C12H10Na2O6P2 (C2/c): theory against experiment

Volume. Experiment gives 10.45 Å³/atom (110 K, diffraction). Calculations give 10.02 Å³/atom with r²SCAN+rVV10.